- Co₂P (dicobalt phosphide) (No. 225), cell parameters taken from Ir₂P: PBEsol C44 36.51 GPa, largest on-site spin moment 0.000 Bohr magnetons, Hill-averaged Poisson ratio 0.144, vL (polycrystal) 4.637 km/s, polycrystalline shear wave velocity 2.991 km/s, θD^el 403.9 K
- Ta₂TiCo₉ (No. 164): SevenNet-l3i5 (machine-learned potential) C44 62.43 GPa, Hill-averaged Poisson ratio 0.348, vL (polycrystal) 5.306 km/s, polycrystalline shear wave velocity 2.564 km/s, θD^el 374.8 K
- CsMgBi (P4/nmm): PET-OMAD-S (machine-learned potential) C44 7.61 GPa, Hill-averaged Poisson ratio 0.229, vL (polycrystal) 2.357 km/s, polycrystalline shear wave velocity 1.397 km/s, θD^el 137.9 K
- rutile tin(IV) oxide (No. 136): MACE-MPA-0 (machine-learned potential) C44 86.04 GPa, Hill-averaged Poisson ratio 0.290, vL (polycrystal) 6.559 km/s, polycrystalline shear wave velocity 3.564 km/s, θD^el 509.6 K; vs observed: C44 = 103.1 GPa (single crystal, 300 K), Poisson's ratio = 0.291 (polycrystal, 293 K), longitudinal speed of sound = 7.046 km/s (single crystal, Voigt-Reuss-Hill average of ultrasonic elastic constants), transverse speed of sound = 3.75 km/s (rutile, polycrystal), Debye temperature = 555 K (single crystal, from elastic constants, from ultrasonic elastic constants)
- Au2ClBr (R-3m): LDA C44 -8.23 GPa
- TaHf₅C₄Si₂ (No. 164): PET-OMat-S (machine-learned potential) C44 131.6 GPa
- Rb2NaBiCl6 (P4/mmm): PET-MAD-S 1.6 (machine-learned potential) C44 4.25 GPa
- B2 ZnRh: PBEsol C44 120.7 GPa, Hill-averaged Poisson ratio 0.316, vL (polycrystal) 5.436 km/s, polycrystalline shear wave velocity 2.817 km/s, θD^el 397.6 K
- ordered Sc₀.₇₅Al₀.₂₅N (No. 166): SevenNet-0 (machine-learned potential) C44 106.1 GPa, Hill-averaged Poisson ratio 0.292, vL (polycrystal) 9.255 km/s, polycrystalline shear wave velocity 5.013 km/s, θD^el 756.9 K
- Ge₃Hf₂SnO₉ (No. 156): MACE-MPA-0 (machine-learned potential) C44 32.80 GPa, Hill-averaged Poisson ratio 0.324, vL (polycrystal) 5.073 km/s, polycrystalline shear wave velocity 2.591 km/s, θD^el 355.1 K
- Mg₆LuSc (No. 187): PET-OMAD-S (machine-learned potential) C44 21.59 GPa
- Ni₃Hg₂Ga (No. 123): MACE-MPA-0 (machine-learned potential) C44 58.25 GPa, Hill-averaged Poisson ratio 0.359
- Sn₂BiTaO₆ (No. 148): MACE-MPA-0 (machine-learned potential) C44 47.18 GPa, Hill-averaged Poisson ratio 0.375, vL (polycrystal) 3.596 km/s, polycrystalline shear wave velocity 1.606 km/s, θD^el 215.7 K
- Sn₂NbTiO₆ (No. 107): SevenNet-0 (machine-learned potential) (remark: doubtful: it relaxed to a cell whose proportions differ from the given one's by over 8%) C44 29.84 GPa, Hill-averaged Poisson ratio 0.262, vL (polycrystal) 3.952 km/s, polycrystalline shear wave velocity 2.244 km/s, θD^el 305.6 K
- Sr₂CaGa₃Si₃H₃ (No. 146): PET-OMat-S+D3(BJ) (machine-learned potential) C44 48.27 GPa, Hill-averaged Poisson ratio 0.175, vL (polycrystal) 5.450 km/s, polycrystalline shear wave velocity 3.420 km/s, θD^el 431.2 K
- BaSrOTe (No. 123): MACE-MPA-0+D3(BJ) (machine-learned potential) C44 18.15 GPa, Hill-averaged Poisson ratio 0.226, vL (polycrystal) 3.966 km/s, polycrystalline shear wave velocity 2.361 km/s, θD^el 248.0 K
- PtNi3CuAl3 (P4mm): PET-OMat-S (machine-learned potential) C44 109.8 GPa, Hill-averaged Poisson ratio 0.341, vL (polycrystal) 5.330 km/s, polycrystalline shear wave velocity 2.616 km/s, θD^el 377.5 K
- Ag (Fm-3m): PBEsol C44 53.22 GPa, Hill-averaged Poisson ratio 0.367, vL (polycrystal) 3.929 km/s, polycrystalline shear wave velocity 1.801 km/s, θD^el 236.6 K; vs observed: C44 = 46.1 GPa, Poisson's ratio = 0.37 (polycrystal, 295 K), longitudinal speed of sound = 3.71 km/s, transverse speed of sound = 1590 m/s (from measured elastic properties), Debye temperature = 215 K (fcc)
- InN (indium mononitride): LDA C44 49.20 GPa, Hill-averaged Poisson ratio 0.332, Vickers hardness (empirical model) 8.355 GPa, vL (polycrystal) 5.569 km/s, polycrystalline shear wave velocity 2.796 km/s, θD^el 377.6 K; vs observed: Knoop hardness = 1140 kgf/mm² (wurtzite), Debye temperature = 660 K (wurtzite, calorimetric, calorimetry); InN (P63mc): C44 = 55 GPa (film, grazing-incidence inelastic x-ray scattering)
- hexagonal zinc telluride (No. 186): PET-OMat-S (machine-learned potential) C44 17.46 GPa, Hill-averaged Poisson ratio 0.280, vL (polycrystal) 3.558 km/s, polycrystalline shear wave velocity 1.966 km/s, θD^el 210.9 K; vs observed: ZnTe (F-43m): Poisson's ratio = 0.3, longitudinal speed of sound = 3.8 km/s (298 K); ZnTe (zincblende, F-43m): Debye temperature = 223 K (from elastic constants, low-temperature limit)
- Mg2AuCd (Fm-3m): PBEsol C44 52.31 GPa, Hill-averaged Poisson ratio 0.349
- Sr₂WTeO₈ (No. 82): SevenNet-0 (machine-learned potential) C44 23.35 GPa, Hill-averaged Poisson ratio 0.321, vL (polycrystal) 4.164 km/s, polycrystalline shear wave velocity 2.137 km/s, θD^el 286.0 K
- CuPt-ordered In₀.₅Ga₀.₅Sb (No. 160): PBE C44 20.58 GPa, Hill-averaged Poisson ratio 0.262, Vickers hardness (empirical model) 3.396 GPa, vL (polycrystal) 3.612 km/s, polycrystalline shear wave velocity 2.052 km/s, θD^el 211.2 K
- TaSi2C3 (P3m1): MACE-MPA-0 (machine-learned potential) C44 57.25 GPa, Hill-averaged Poisson ratio 0.312, vL (polycrystal) 6.663 km/s, polycrystalline shear wave velocity 3.481 km/s, θD^el 508.8 K